Computed values

FeCoCsO₄ (space group P312, No. 149) | r2SCAN+U | net magnetic moment: 0.0 μB per atom
NaAgN₂O₄ (space group Pmm2, No. 25) | DFT-r2SCAN | volume: 13 Å³ per atom [experimental value: NaAgN2O4 (F222): volume 14.32 Å³/atom (diffraction)]
NiCrGdB₆ (space group Imm2, No. 44) | DFT-r2SCAN | net magnetic moment: 0.7 μB per atom
Al₃LiP₂S₂ (space group P4̄m2, No. 115) | DFT-HSE06 | calculated band gap: 2.9 eV